ZrVTi2Si4 (Pmm2) by SevenNet-l3i5 (machine-learned potential) (remark: doubtful: it relaxed to a cell whose proportions differ from the given one's by over 8%) => volume per atom 15.5 Å³/atom
HfW3O8 (Immm) by PBE => volume per atom 11.7 Å³/atom
PO2 (Fm-3m) by PET-MAD-S 1.6 (machine-learned potential) => volume per atom 8.7 Å³/atom
orthorhombic As, +3% [001] uniaxial strain by PBE+D3(BJ) => volume per atom 22.1 Å³/atom; vs measured: unstrained As (Cmce): volume 22.43 Å³/atom (diffraction)
Sc2AgTiN4 (No. 187) by PET-MAD-S 1.6 (machine-learned potential) => volume per atom 13.0 Å³/atom
Sr2TiSnO6 (No. 123), 6 GPa by PBEsol => volume per atom 12.2 Å³/atom
HfSiO4 (No. 187) by PBEsol => volume per atom 22.9 Å³/atom; vs measured: HfSiO4 (I41/amd): volume 10.73 Å³/atom (diffraction)
ScInN2 (P3m1) by PET-OMat-S (machine-learned potential) => volume per atom 15.3 Å³/atom
WMoSe2Te2 (No. 156), (0001) biaxial strain, ε = -2% by optB88-vdW => volume per atom 23.7 Å³/atom
LiFeC2O6 (R32), +1.5% uniaxial strain along [0001] by PET-OMat-S (machine-learned potential) => volume per atom 10.2 Å³/atom
Fe4Ni3 (No. 71) by PBEsol => volume per atom 10.9 Å³/atom
LiZnF3 (No. 221) by LDA => volume per atom 8.6 Å³/atom
HfMoN2 (No. 187), (0001) biaxial strain, ε = +1.5% by PET-OMAD-S (machine-learned potential) => volume per atom 10.7 Å³/atom
NbVN2 (No. 25), (001) biaxial strain, ε = +0.75% by PBEsol => volume per atom 9.7 Å³/atom
NbMoS4 (No. 187) by GFN1-xTB (tight binding) => volume per atom 17.0 Å³/atom
Y4ZrNi25 (No. 65) by PBE => volume per atom 13.4 Å³/atom
GaAl6BAs8 (No. 111) by PET-OMAD-S (machine-learned potential) => volume per atom 21.6 Å³/atom
Ni2Cu3 (No. 139), +1% [110] uniaxial strain by PET-OMAD-S (machine-learned potential) => volume per atom 10.9 Å³/atom
Hf3ZrC4 (Cmmm), +3% uniaxial strain along [100] by PET-MAD-S 1.6 (machine-learned potential) => volume per atom 12.9 Å³/atom
InB5As6 (No. 8) by GFN1-xTB (tight binding) => volume per atom 14.9 Å³/atom
Rh4Ti3Al (No. 229) by PBE => volume per atom 14.7 Å³/atom
Ta3WO8 (No. 10) by LDA => volume per atom 11.2 Å³/atom
InGaPAs (No. 31), (001) biaxial strain, ε = +1% by PET-MAD-S 1.6+D3(BJ) (machine-learned potential) => volume per atom 24.1 Å³/atom
AgCuIn2Se4 (No. 40) by PET-OMat-S (machine-learned potential) => volume per atom 27.2 Å³/atom